Relaxed structures from a DFT study of interstitial Au in YOF (R-3m)

They can include metastable forms and reference structures, such as a clean host or a free molecule. Learned potentials proposed many of the starting structures, and made any amorphous part.

A periodic cell (AuF22O22Y22, charge +3), relaxed in r2SCAN with forces of up to 0.21 eV/Å left:
67
Lattice="7.5924 -6.5752 0 -7.5924 -2.1917 6.2998 -1.8981 -7.6711 -6.2998" pbc="T T T"
F -0.172 -8.887 -5.523
Y 3.785 -13.108 -4.631
Y 1.745 -9.998 -4.546
Y -1.983 -9.881 -4.503
Y -0.211 -6.687 -4.54
O 3.738 -10.79 -4.122
O -2.003 -7.714 -3.952
O -0.084 -11.012 -3.946
O -3.801 -6.437 -2.445
O 0.023 -13.152 -2.284
O 5.79 -9.954 -2.336
O 1.855 -9.845 -2.316
O 0.068 -6.59 -2.331
O -1.982 -9.851 -2.234
O -5.653 -9.794 -2.012
Y 1.939 -14.067 -1.825
Y -3.758 -11.111 -1.838
Y 3.756 -10.952 -1.809
Y -0.038 -10.948 -1.706
Y 1.92 -7.697 -1.738
Y -1.928 -7.639 -1.704
Y 5.743 -7.631 -1.727
Y 0.149 -4.493 -1.45
F -1.88 -12.171 -0.788
F 3.937 -8.839 -0.789
F -5.643 -12.217 -0.676
F 1.949 -12.031 -0.694
F -0.016 -8.787 -0.703
F -1.87 -5.503 -0.688
F -0.032 -2.258 -0.686
F -7.903 -8.836 -0.636
F 1.946 -5.531 -0.624
F -3.844 -7.948 -0.427
Au -5.642 -9.724 0.047
F -3.302 -10.528 0.335
F 1.965 -7.758 0.581
F -3.775 -4.366 0.625
F 0.036 -11.026 0.734
F 5.704 -7.653 0.657
F 3.762 -4.439 0.728
F -1.897 -14.185 0.822
F -1.755 -7.689 0.757
F -0.004 -4.406 0.784
F -6.675 -7.101 1.196
Y -2.051 -11.933 1.46
Y 3.836 -8.737 1.619
Y 0.055 -8.799 1.717
Y -1.873 -5.527 1.7
Y -5.541 -5.333 1.713
Y -3.595 -8.693 1.792
Y 1.909 -5.528 1.776
O -5.642 -9.857 2.089
O -3.788 -6.555 2.259
O 0.062 -6.624 2.275
O 3.812 -6.628 2.286
O -1.977 -3.308 2.274
O -1.849 -9.882 2.354
O 2.019 -9.794 2.352
O -8.422 -6.199 3.011
O -1.887 -5.558 3.937
O -3.793 -8.784 4.017
O 0.006 -8.826 3.962
O -5.721 -5.545 3.97
Y -3.785 -6.608 4.545
Y 0.021 -6.625 4.505
Y -5.793 -3.35 4.568
F -1.857 -7.661 5.592

A periodic cell (AuF22O22Y22, charge -1), relaxed in r2SCAN with forces of up to 0.13 eV/Å left:
67
Lattice="7.5924 -6.5752 0 -7.5924 -2.1917 6.2998 -1.8981 -7.6711 -6.2998" pbc="T T T"
F -0.026 -8.755 -5.604
F 1.955 -11.868 -5.504
Y 3.775 -13.119 -4.603
Y -1.978 -9.824 -4.576
Y 1.87 -9.792 -4.571
O -1.957 -7.645 -4.092
O -0.081 -10.939 -4.04
O 3.798 -10.898 -4.029
O -0.084 -6.536 -2.514
O 5.628 -9.772 -2.395
O -3.845 -6.547 -2.37
O -1.933 -9.823 -2.318
O 1.854 -9.828 -2.335
O 0.06 -13.093 -2.194
O -5.721 -9.825 -2.235
Y -0.119 -4.218 -1.897
Y 3.767 -10.914 -1.784
Y -1.911 -7.614 -1.82
Y 1.987 -7.634 -1.774
Y 5.681 -7.615 -1.79
Y -3.823 -10.937 -1.705
Y -0.033 -10.88 -1.737
Y -5.663 -7.645 -1.701
F 0.027 -2.026 -0.853
F -0.069 -8.741 -0.793
F 3.826 -8.748 -0.824
F -2.131 -5.505 -0.821
F -5.721 -12.024 -0.694
F -1.907 -11.99 -0.698
F 1.961 -11.998 -0.663
F -7.622 -8.763 -0.7
F -3.774 -8.71 -0.716
F 3.111 -6.108 -0.265
Au 0.446 -6.049 -0.074
F -0.794 -3.812 0.402
F 0.045 -10.871 0.624
F -1.924 -14.2 0.664
F -3.819 -10.913 0.665
F 1.943 -8.122 0.69
F 5.654 -7.7 0.658
F -5.689 -7.647 0.656
F -1.892 -7.632 0.696
F -3.792 -4.288 0.699
Y -1.925 -11.994 1.664
Y -7.608 -8.732 1.659
Y -3.768 -8.712 1.656
Y 0.023 -8.737 1.746
Y -5.671 -5.456 1.721
Y -1.904 -5.409 1.739
Y 3.798 -8.782 1.778
Y 2.109 -5.425 1.866
O -5.688 -9.812 2.233
O -1.863 -9.834 2.211
O -7.611 -6.484 2.162
O -3.782 -6.511 2.257
O 1.894 -9.945 2.407
O 3.848 -6.617 2.353
O 0.034 -6.511 2.406
O -1.965 -3.258 2.439
O -3.736 -8.742 3.804
O -0.004 -8.7 3.971
O -1.912 -5.473 4.044
O -5.685 -5.595 4.065
Y -3.767 -6.615 4.578
Y 0.011 -6.54 4.578
Y -5.696 -3.284 4.583
F -1.875 -7.661 5.609

A periodic cell (AuF44O44Y44, charge +4, atomic moments summing to 0.9 μB), relaxed in r2SCAN with forces of up to 0.12 eV/Å left:
133
Lattice="-1.8981 -1.0959 12.5995 -11.3886 2.1917 -6.2998 3.7962 -10.9587 -6.2998" pbc="T T T"
O -7.615 -8.735 -10.273
O -5.658 -7.657 -8.593
O -7.601 -4.352 -8.542
Y -7.605 -8.74 -8.023
Y -3.798 -8.733 -8.009
Y -5.7 -5.43 -7.994
F -1.756 -9.918 -7.117
F -7.576 -6.57 -6.979
F -3.799 -6.552 -6.98
F -9.523 -3.267 -6.958
F -3.727 -8.787 -5.703
F 0.001 -8.754 -5.621
F -7.587 -8.712 -5.596
F -9.49 -5.467 -5.604
F -5.713 -5.452 -5.589
F -1.914 -5.476 -5.601
F -7.64 -2.218 -5.575
F -9.574 0.946 -5.597
Y -5.681 -9.838 -4.649
Y -1.877 -9.84 -4.582
Y -3.781 -6.559 -4.594
Y 0.01 -6.589 -4.557
Y -7.588 -6.511 -4.567
Y 1.87 -9.819 -4.519
Y -9.534 -3.305 -4.537
Y -5.716 -3.274 -4.548
Y -7.706 -0.148 -4.506
O -5.663 -7.692 -4.018
O -1.907 -7.662 -4.018
O 1.889 -7.642 -3.971
O -7.614 -4.356 -3.972
O -3.831 -4.365 -4.02
O -5.745 -1.044 -4.029
O -9.537 -1.147 -3.931
O -3.733 -0.052 -2.351
O -1.901 -9.844 -2.314
O 1.89 -9.842 -2.264
O -7.592 -6.555 -2.288
O -0.003 -6.595 -2.267
O -3.775 -6.486 -2.335
O -5.708 -3.246 -2.296
O -1.853 -3.241 -2.32
O -7.641 0.062 -2.292
O -9.547 -3.266 -2.214
O -11.401 0.021 -2.25
O -5.742 -9.817 -2.065
Y -5.651 -7.452 -1.805
Y 0.015 -10.94 -1.741
Y 1.903 -7.655 -1.698
Y -9.527 -7.628 -1.731
Y -1.89 -7.639 -1.748
Y -7.633 -4.354 -1.71
Y -0.008 -4.429 -1.72
Y -3.79 -4.316 -1.728
Y -9.545 -1.092 -1.676
Y -5.767 -1.126 -1.726
Y -1.807 -1.171 -1.416
F -7.876 -8.849 -0.66
F -3.759 -8.58 -0.678
F -9.487 -5.498 -0.688
F -5.679 -5.381 -0.716
F -1.913 -5.445 -0.697
F -7.602 -2.151 -0.71
F -3.808 -2.13 -0.666
F -0.024 -8.851 -0.608
F -0.006 -2.223 -0.629
F -9.507 1.135 -0.647
Au -5.769 -9.81 -0.007
F -5.853 -7.501 0.629
F -9.556 -7.609 0.732
F -1.866 -7.617 0.714
F -0.03 -4.367 0.72
F -7.614 -4.342 0.687
F -3.794 -4.33 0.685
F -9.502 -1.101 0.682
F -5.738 -1.063 0.69
F -0.005 -11.191 0.802
F -1.898 -1.094 0.815
Y 0.01 -8.72 1.746
Y -5.722 -5.417 1.746
Y -1.897 -5.431 1.74
Y -7.614 -2.197 1.716
Y -7.76 -8.614 1.808
Y -3.674 -8.623 1.775
Y -9.526 -5.437 1.759
Y -11.395 -2.21 1.753
Y -3.832 -2.179 1.773
Y -0.023 -2.203 1.823
O -5.72 -9.817 2.056
O -1.901 -9.829 2.299
O 1.906 -9.803 2.309
O -0.013 -6.573 2.318
O -7.634 -6.502 2.344
O -3.817 -6.52 2.288
O -9.522 -3.26 2.31
O -5.712 -3.264 2.299
O -1.926 -3.266 2.339
O -11.328 0.044 2.278
O -3.81 0.021 2.306
O -7.645 0.051 2.276
O -3.827 -8.752 3.982
O -0.015 -8.744 4.029
O -5.699 -5.45 4.025
O -1.909 -5.465 4.011
O -11.429 -2.192 4.008
O -7.586 -2.192 3.972
O -3.819 -2.172 4.034
Y -7.507 -0.053 4.449
Y -11.554 -0.069 4.483
Y -1.876 -9.772 4.577
Y -3.809 -6.528 4.571
Y -0.032 -6.549 4.596
Y -9.503 -3.289 4.581
Y -5.69 -3.288 4.569
Y -1.94 -3.268 4.568
F -5.723 -1.058 5.544
F -0.008 -10.981 5.626
F -1.938 -7.671 5.61
F -3.76 -4.398 5.636
F -9.446 -1.19 5.632
F -1.868 -1.082 5.626
F -7.551 -4.31 5.674
F -0.169 -4.282 5.736
F -7.552 0.114 6.875
F -0.003 -6.563 6.974
F -5.518 -3.158 7.029
F -2.28 -3.043 7.328
Y -5.888 -0.973 7.799
Y -3.83 -4.53 8.033
Y -1.775 -0.95 7.982
O -1.901 -5.51 8.578
O -4.743 -1.935 9.328
O -2.019 -1.197 10.183

A periodic cell (AuF22O22Y22, atomic moments summing to 0.9 μB), relaxed in r2SCAN:
67
Lattice="7.5924 -6.5752 0 -7.5924 -2.1917 6.2998 -1.8981 -7.6711 -6.2998" pbc="T T T"
F 0.01 -8.786 -5.623
Y 3.803 -13.151 -4.581
Y 1.916 -9.878 -4.584
Y -1.889 -9.843 -4.562
O 0.027 -10.963 -4
O 3.825 -10.962 -4.019
O -1.898 -7.658 -4.032
O 1.903 -7.697 -4.035
O 0.011 -6.593 -2.375
O 0.02 -13.181 -2.285
O -5.704 -9.873 -2.291
O -1.91 -9.873 -2.316
O 1.91 -9.877 -2.328
O 5.73 -9.869 -2.328
O -3.8 -6.597 -2.323
Y 0.005 -10.995 -1.752
Y 3.793 -10.956 -1.77
Y -1.964 -7.711 -1.778
Y 1.976 -7.732 -1.781
Y 0.023 -4.313 -1.777
Y -3.796 -10.961 -1.728
Y -5.681 -7.685 -1.734
Y 5.706 -7.681 -1.741
F 3.863 -8.816 -0.753
F -5.689 -12.066 -0.691
F 1.918 -12.053 -0.704
F -1.887 -12.048 -0.693
F 0.009 -9.015 -0.692
F -7.587 -8.767 -0.682
F -3.84 -8.802 -0.738
F -2.103 -5.38 -0.691
F 2.108 -5.352 -0.691
F 0.005 -2.135 -0.743
Au 0.011 -6.582 -0.008
F -1.891 -14.254 0.671
F -3.781 -10.965 0.677
F 0.013 -11.031 0.73
F -2.088 -7.807 0.683
F 2.121 -7.788 0.674
F -5.672 -7.68 0.677
F 5.692 -7.69 0.688
F 3.865 -4.365 0.726
F -3.843 -4.347 0.737
F -0.002 -4.151 0.678
Y -1.88 -12.072 1.721
Y -7.579 -8.779 1.7
Y -3.805 -8.791 1.738
Y -5.689 -5.482 1.727
Y -0.004 -8.852 1.764
Y 3.813 -8.784 1.757
Y 1.985 -5.455 1.763
Y -1.958 -5.432 1.766
O -1.888 -9.896 2.3
O 1.88 -9.872 2.314
O -7.574 -6.603 2.278
O -3.795 -6.573 2.305
O 3.822 -6.571 2.307
O -1.898 -3.285 2.318
O 0.007 -6.571 2.36
O -3.78 -8.783 3.981
O 0.001 -8.754 4.008
O -5.686 -5.461 3.985
O -1.886 -5.468 4.02
Y -3.769 -6.565 4.549
Y 0.005 -6.576 4.585
Y -5.694 -3.285 4.567
F -1.9 -7.682 5.604

A periodic cell (AuF22O22Y22, charge +4, net moment 1 μB), relaxed in HSE06:
67
Lattice="7.5924 -6.5752 0 -7.5924 -2.1917 6.2998 -1.8981 -7.6711 -6.2998" pbc="T T T"
F 1.999 -12.025 -5.569
F -0.005 -8.749 -5.647
Y 1.766 -9.889 -4.819
Y 3.79 -13.205 -4.548
Y -1.887 -9.884 -4.539
O 0.063 -10.925 -3.977
O 3.835 -10.617 -3.987
O -1.874 -7.669 -3.997
Au 3.809 -8.773 -3.161
O 0 -13.141 -2.319
O -5.693 -9.861 -2.276
O -1.884 -9.881 -2.302
O 2.197 -9.667 -2.335
O 3.784 -6.929 -2.334
O 0.017 -6.557 -2.299
O -3.791 -6.512 -2.344
O 5.66 -9.85 -2.239
Y -3.791 -10.955 -1.797
Y -0.033 -10.988 -1.762
Y -5.727 -7.677 -1.783
Y -1.888 -7.69 -1.786
Y 0.049 -4.381 -1.74
Y 3.859 -11.105 -1.487
Y 5.853 -7.657 -1.502
Y 1.748 -7.573 -1.543
F -3.783 -8.652 -0.783
F -1.82 -12.087 -0.731
F 1.868 -11.948 -0.726
F -7.644 -8.751 -0.698
F 0.052 -8.83 -0.75
F -1.859 -5.534 -0.655
F 2.018 -5.468 -0.724
F 0.032 -2.221 -0.674
F 3.883 -8.821 -0.476
F -3.857 -10.916 0.455
F -5.707 -7.629 0.633
F -1.992 -14.269 0.703
F -0.025 -10.908 0.728
F -1.841 -7.789 0.704
F 1.846 -7.65 0.71
F 0.077 -4.412 0.677
F 5.782 -7.616 0.753
F -3.783 -4.51 0.761
Y -1.721 -12.165 1.522
Y -3.832 -8.632 1.465
Y -7.615 -8.781 1.719
Y 0.06 -8.749 1.741
Y 3.817 -8.782 1.775
Y -5.678 -5.472 1.764
Y -1.84 -5.485 1.761
Y 1.917 -5.479 1.76
O -5.634 -9.887 2.217
O -2.17 -10.07 2.313
O 1.91 -9.856 2.281
O -3.775 -6.65 2.323
O -7.583 -6.605 2.278
O 0.026 -6.596 2.298
O 3.809 -6.586 2.279
O -1.874 -3.301 2.254
O -0.037 -8.812 3.956
O -5.692 -5.494 3.976
O -1.885 -5.48 3.999
Y 0.007 -6.587 4.518
Y -3.764 -6.533 4.526
Y -5.679 -3.278 4.518
F -1.972 -7.713 5.547
F -3.858 -4.451 5.525

A periodic cell (AuF22O22Y22, charge +3), relaxed in HSE06:
67
Lattice="7.5924 -6.5752 0 -7.5924 -2.1917 6.2998 -1.8981 -7.6711 -6.2998" pbc="T T T"
F 0.009 -8.707 -5.581
Y 1.675 -9.982 -4.666
Y 3.767 -13.191 -4.565
Y -1.949 -9.862 -4.56
O -0.099 -10.996 -4.046
O 3.742 -10.612 -3.974
O -1.922 -7.647 -4.034
O 2.159 -7.899 -3.941
Au 3.797 -8.767 -3.152
O 5.435 -9.636 -2.364
O 0.048 -6.61 -2.351
O -3.828 -6.507 -2.376
O 0.009 -13.152 -2.326
O -5.691 -9.875 -2.262
O -1.924 -9.83 -2.315
O 3.852 -6.923 -2.33
O 1.76 -9.964 -2.194
Y -0.076 -10.984 -1.757
Y -3.795 -10.938 -1.768
Y -5.726 -7.686 -1.772
Y -1.921 -7.645 -1.796
Y 0.078 -4.433 -1.719
Y 5.919 -7.553 -1.637
Y 3.663 -11.082 -1.524
Y 1.736 -7.749 -1.544
F -1.886 -5.363 -0.851
F -3.806 -8.615 -0.756
F 1.976 -5.53 -0.761
F -5.711 -12.102 -0.66
F -1.849 -12.091 -0.725
F -0.007 -2.252 -0.722
F 1.918 -12.218 -0.603
F -7.597 -8.694 -0.637
F -0.091 -8.738 -0.638
F 3.656 -8.895 -0.489
F -3.651 -10.831 0.486
F 0.093 -10.988 0.635
F -1.916 -7.507 0.599
F 0.008 -4.457 0.634
F 1.852 -7.634 0.722
F 5.713 -7.622 0.656
F 3.832 -4.403 0.739
F -1.973 -14.195 0.757
F -5.704 -7.787 0.847
F -3.784 -4.535 0.752
Y -1.733 -11.976 1.54
Y -3.661 -8.643 1.521
Y -7.668 -8.718 1.716
Y 3.798 -8.787 1.764
Y 0.079 -8.741 1.753
Y -5.669 -5.505 1.793
Y -1.864 -5.464 1.768
Y 1.876 -5.514 1.754
O -1.757 -9.761 2.19
O 1.927 -9.896 2.311
O -0.007 -6.574 2.322
O 3.801 -6.609 2.288
O -7.638 -6.54 2.348
O -1.899 -3.275 2.258
O -3.762 -6.643 2.374
O 0.101 -8.73 4.043
O -5.668 -5.503 4.031
O -1.9 -5.445 4.008
Y 0.024 -6.541 4.543
Y -3.765 -6.534 4.562
Y -5.641 -3.288 4.556
F -1.932 -7.652 5.556

A periodic cell (AuF22O22Y22, charge +2, net moment 1 μB), relaxed in HSE06:
67
Lattice="7.5924 -6.5752 0 -7.5924 -2.1917 6.2998 -1.8981 -7.6711 -6.2998" pbc="T T T"
F 0.014 -8.603 -5.667
Y 3.794 -13.126 -4.552
Y -2.059 -9.759 -4.517
Y 2.045 -9.756 -4.513
O -0.008 -10.931 -4.281
O 3.811 -10.926 -3.998
O -1.925 -7.646 -3.994
O 1.92 -7.64 -3.98
O 0.006 -13.065 -2.328
O -1.866 -9.873 -2.326
O 1.847 -9.881 -2.32
O 5.672 -9.87 -2.319
O -5.697 -9.831 -2.313
O -3.811 -6.553 -2.308
O -0.027 -6.58 -2.334
Y 5.691 -7.671 -1.763
Y -0.152 -4.463 -1.802
Y 3.784 -10.955 -1.736
Y -3.795 -10.945 -1.742
Y -0.014 -10.938 -1.688
Y -1.914 -7.662 -1.734
Y 1.89 -7.668 -1.741
Y -5.67 -7.643 -1.739
F -7.594 -8.669 -0.753
F -5.569 -11.999 -0.653
F -1.917 -12.041 -0.694
F 1.899 -12.041 -0.653
F -3.779 -8.765 -0.721
F 3.77 -8.764 -0.725
F -0.014 -8.735 -0.695
F 1.882 -5.612 -0.657
F -1.943 -5.502 -0.732
F -0.108 -2.115 -0.655
Au 1.896 -3.272 -0.008
F -0.005 -10.948 0.638
F -0.119 -4.429 0.642
F 3.89 -4.448 0.646
F -1.875 -14.225 0.712
F -3.756 -10.907 0.717
F -5.686 -7.677 0.681
F 1.896 -7.739 0.733
F -1.921 -7.645 0.706
F 5.63 -7.637 0.711
F -3.783 -4.374 0.68
Y -1.89 -12.032 1.721
Y -3.785 -8.75 1.72
Y -0.029 -8.769 1.724
Y 3.789 -8.775 1.723
Y -7.589 -8.742 1.727
Y -5.684 -5.474 1.675
Y -1.903 -5.469 1.727
Y 1.899 -5.64 1.788
O -1.887 -9.859 2.293
O 1.887 -9.918 2.31
O 0 -6.586 2.3
O 3.787 -6.589 2.316
O -7.545 -6.53 2.306
O -3.834 -6.539 2.313
O -1.924 -3.269 2.313
O -3.773 -8.767 3.98
O 0.003 -8.731 3.973
O -1.876 -5.473 3.969
O -5.691 -5.475 4.265
Y -3.641 -6.653 4.503
Y -5.699 -3.099 4.495
Y 0.004 -6.542 4.561
F -1.838 -7.675 5.574

A periodic cell (AuF22O22Y22, charge +1), relaxed in HSE06 with forces of up to 0.13 eV/Å left:
67
Lattice="7.5924 -6.5752 0 -7.5924 -2.1917 6.2998 -1.8981 -7.6711 -6.2998" pbc="T T T"
F 0.016 -8.502 -5.653
Y -2.03 -9.773 -4.557
Y 2.024 -9.774 -4.554
Y 3.797 -13.137 -4.548
O -0.007 -10.928 -4.251
O 3.812 -10.923 -4.002
O -1.924 -7.655 -3.993
O 1.926 -7.645 -3.981
O 0.001 -13.061 -2.343
O -1.863 -9.866 -2.335
O 1.854 -9.891 -2.333
O 5.667 -9.874 -2.32
O -5.699 -9.826 -2.305
O -3.822 -6.558 -2.314
O -0.032 -6.572 -2.331
Y -3.783 -10.939 -1.752
Y 1.893 -7.682 -1.754
Y 5.687 -7.662 -1.767
Y -0.133 -4.441 -1.758
Y 3.781 -10.954 -1.746
Y -0.01 -10.938 -1.731
Y -1.913 -7.663 -1.746
Y -5.69 -7.639 -1.747
F -7.594 -8.637 -0.768
F -1.972 -5.514 -0.751
F -5.474 -11.958 -0.674
F -1.912 -12.041 -0.7
F -3.78 -8.757 -0.72
F 3.77 -8.768 -0.727
F -0.012 -8.736 -0.704
F 1.882 -5.707 -0.678
F -0.207 -2.073 -0.672
F 1.898 -12.045 -0.65
Au 1.895 -3.27 -0.009
F -0.002 -10.945 0.634
F -1.874 -14.223 0.715
F -3.729 -10.891 0.736
F 1.897 -7.765 0.743
F -5.689 -7.675 0.693
F -1.918 -7.649 0.706
F 5.603 -7.622 0.734
F -0.204 -4.488 0.665
F 3.974 -4.507 0.667
F -3.787 -4.375 0.688
Y -1.889 -12.033 1.73
Y -0.008 -8.773 1.733
Y 3.781 -8.771 1.74
Y -7.593 -8.73 1.741
Y -3.784 -8.747 1.732
Y 1.896 -5.61 1.746
Y -5.687 -5.469 1.718
Y -1.915 -5.478 1.739
O -1.876 -9.853 2.298
O 1.892 -9.919 2.323
O 0.007 -6.595 2.296
O 3.768 -6.591 2.323
O -7.552 -6.521 2.319
O -3.839 -6.548 2.323
O -1.922 -3.26 2.314
O -3.774 -8.759 3.979
O 0.021 -8.735 3.971
O -1.873 -5.48 3.964
O -5.693 -5.474 4.234
Y -3.666 -6.635 4.543
Y 0.009 -6.547 4.544
Y -5.694 -3.128 4.533
F -1.814 -7.686 5.552

A periodic cell (AuF22O22Y22, net moment 1 μB), relaxed in HSE06:
67
Lattice="7.5924 -6.5752 0 -7.5924 -2.1917 6.2998 -1.8981 -7.6711 -6.2998" pbc="T T T"
F 0.013 -8.511 -5.62
Y 3.801 -13.149 -4.536
Y -1.978 -9.804 -4.524
Y 1.973 -9.809 -4.524
O 3.807 -10.934 -3.992
O -1.91 -7.659 -3.982
O 1.916 -7.655 -3.985
O -0.005 -10.933 -3.944
O -0.009 -13.117 -2.293
O 1.904 -9.867 -2.286
O 5.677 -9.862 -2.325
O -5.704 -9.834 -2.308
O -1.894 -9.839 -2.283
O -3.816 -6.567 -2.303
O -0.024 -6.565 -2.33
Y -3.783 -10.935 -1.753
Y 1.9 -7.679 -1.754
Y 5.684 -7.647 -1.779
Y -0.08 -4.41 -1.791
Y 3.795 -10.952 -1.742
Y -0.003 -10.944 -1.723
Y -5.704 -7.652 -1.738
Y -1.908 -7.656 -1.738
F -7.605 -8.687 -0.754
F -1.952 -5.501 -0.757
F -1.918 -12.046 -0.694
F 1.898 -12.048 -0.681
F -5.47 -11.947 -0.689
F -3.804 -8.756 -0.696
F 0.008 -8.736 -0.703
F 3.805 -8.743 -0.71
F 1.878 -5.708 -0.696
F -0.211 -2.046 -0.689
Au 1.897 -3.274 -0.008
F -1.91 -14.244 0.695
F -3.744 -10.908 0.745
F -0.006 -10.94 0.666
F -5.707 -7.676 0.689
F -1.896 -7.656 0.68
F 1.907 -7.725 0.738
F -0.222 -4.467 0.68
F 3.998 -4.513 0.673
F -3.782 -4.367 0.679
F 5.627 -7.616 0.758
Y -1.902 -12.035 1.727
Y -3.791 -8.757 1.723
Y 0.005 -8.761 1.723
Y 3.79 -8.752 1.738
Y -7.599 -8.733 1.74
Y -5.695 -5.468 1.707
Y -1.915 -5.478 1.738
Y 1.897 -5.551 1.778
O 1.903 -9.87 2.277
O -1.882 -9.844 2.289
O -3.804 -6.574 2.268
O 0.005 -6.581 2.294
O 3.768 -6.574 2.332
O -7.602 -6.544 2.272
O -1.916 -3.26 2.32
O -5.693 -5.479 3.929
O -3.789 -8.753 3.968
O 0.024 -8.744 3.955
O -1.885 -5.482 3.964
Y -3.72 -6.609 4.509
Y 0.002 -6.565 4.547
Y -5.697 -3.19 4.507
F -1.834 -7.7 5.527

A periodic cell (AuF22O22Y22, charge -1), relaxed in HSE06:
67
Lattice="7.5924 -6.5752 0 -7.5924 -2.1917 6.2998 -1.8981 -7.6711 -6.2998" pbc="T T T"
F -0.086 -8.62 -5.573
Y 1.777 -10.049 -4.724
Y -1.847 -9.958 -4.613
Y 3.78 -13.238 -4.538
O 1.905 -7.802 -4.16
O 3.793 -11.021 -4.063
O -1.949 -7.752 -4.033
O 1.908 -14.318 -3.872
O -0.052 -11.057 -3.828
O -0.034 -6.627 -2.455
O 1.889 -10.048 -2.404
O 5.598 -9.867 -2.383
O -1.876 -9.882 -2.276
O -3.78 -6.626 -2.287
O -5.701 -9.951 -2.243
O 0.009 -13.221 -2.1
Y 1.917 -7.926 -2.019
Y -0.111 -4.339 -1.909
Y -3.754 -10.992 -1.776
Y 3.781 -11.028 -1.801
Y -1.864 -7.705 -1.791
Y 5.641 -7.697 -1.783
Y -0.012 -10.99 -1.66
Y -5.663 -7.773 -1.669
F -5.486 -12.108 -0.778
F 0.102 -8.788 -0.754
F 3.71 -8.816 -0.782
F -1.872 -5.489 -0.77
F -0.18 -2.238 -0.774
F -1.913 -12.103 -0.683
F 1.944 -12.096 -0.677
F -7.586 -8.829 -0.717
F -3.775 -8.788 -0.701
Au 1.788 -5.732 -0.577
F 1.976 -3.084 0.029
F -3.755 -10.976 0.647
F -1.815 -7.697 0.64
F -1.938 -14.339 0.654
F 0.021 -10.948 0.674
F -5.701 -7.724 0.706
F 5.59 -7.702 0.654
F -3.758 -4.388 0.662
F 3.891 -4.517 0.814
F -0.135 -4.395 0.794
F 1.935 -7.864 0.951
Y -1.973 -12.07 1.677
Y -7.634 -8.794 1.678
Y -3.768 -8.822 1.67
Y -5.684 -5.513 1.678
Y -1.848 -5.51 1.713
Y 0.057 -8.82 1.787
Y 3.781 -8.832 1.804
Y 1.927 -5.533 2.045
O -1.878 -9.89 2.248
O -7.664 -6.568 2.19
O -3.75 -6.608 2.21
O -1.892 -3.296 2.312
O 1.913 -9.979 2.36
O 0.028 -6.635 2.37
O -5.709 -5.583 3.84
O -3.796 -8.827 3.862
O -1.842 -5.521 3.945
O 0.006 -8.852 4.028
Y -3.754 -6.573 4.433
Y -0.018 -6.678 4.601
Y -5.697 -3.475 4.639
F -1.943 -7.713 5.539

A periodic cell (AuF22O22Y22, charge +5), relaxed in HSE06:
67
Lattice="7.5924 -6.5752 0 -7.5924 -2.1917 6.2998 -1.8981 -7.6711 -6.2998" pbc="T T T"
F -0.179 -8.847 -5.595
Y 3.782 -13.109 -4.582
Y 1.764 -10.013 -4.509
Y -1.974 -9.853 -4.502
Y -0.204 -6.674 -4.489
O 3.775 -10.798 -4.03
O -0.081 -10.968 -3.935
O -1.989 -7.687 -3.93
O 6.032 -10.128 -2.61
O -3.809 -6.465 -2.387
O 0.002 -13.12 -2.276
O 1.849 -9.824 -2.3
O 0.067 -6.58 -2.304
O -1.999 -9.828 -2.234
O -5.659 -9.818 -2.026
Y -3.744 -11.11 -1.889
Y 1.905 -14.054 -1.837
Y 3.674 -10.983 -1.75
Y -0.058 -10.92 -1.712
Y 1.913 -7.7 -1.705
Y -1.956 -7.648 -1.686
Y 5.716 -7.484 -1.669
Y 0.215 -4.543 -1.38
F 4.068 -8.889 -0.897
F -1.922 -12.098 -0.782
F -0.147 -2.298 -0.774
F -5.687 -12.171 -0.682
F 1.926 -12.012 -0.707
F -0.027 -8.793 -0.672
F -1.873 -5.412 -0.727
F -7.688 -8.816 -0.629
F 1.979 -5.531 -0.582
F -3.93 -8.135 -0.425
Au -5.694 -9.759 -0.005
F -3.631 -10.657 0.42
F 2.008 -7.796 0.56
F -3.799 -4.347 0.629
F 5.691 -7.613 0.676
F -1.844 -14.162 0.819
F -0.002 -11.076 0.79
F -1.807 -7.679 0.751
F 0.026 -4.395 0.802
F 3.791 -4.402 0.765
F -6.434 -7.248 1.142
Y -2.115 -11.895 1.418
Y 3.83 -8.734 1.634
Y 0.044 -8.782 1.729
Y -1.855 -5.517 1.707
Y -5.525 -5.344 1.693
Y -3.635 -8.655 1.842
Y 1.911 -5.498 1.802
O -5.685 -9.855 2.032
O 1.992 -9.804 2.346
O 0.074 -6.628 2.271
O 3.8 -6.621 2.306
O -3.766 -6.528 2.283
O -1.965 -3.294 2.256
O -1.905 -9.902 2.382
O -8.268 -6.283 2.881
O -1.862 -5.549 3.934
O 0.006 -8.781 3.992
O -3.825 -8.741 4.033
O -5.761 -5.568 3.952
Y 0.042 -6.594 4.505
Y -5.84 -3.397 4.517
Y -3.775 -6.562 4.553
F -1.858 -7.616 5.61
